First-principles data

Compound; Space group; Functional; a-axis length [Å]; b lattice parameter [Å]; Cell parameter along the c axis [Å]; Crystallographic density Dx [g/cc]; Average nearest-neighbor distance ⟨dNN⟩ [Å]; Separation of the closest pair of atoms [Å]; experiment
orthorhombic CrVO4; Cmcm; PBE; 5.580; 8.346; 6.100; 3.903; 1.761; 1.666; a = 5.568, b = 8.208, c = 5.977 Å (diffraction, on the paper's own axes)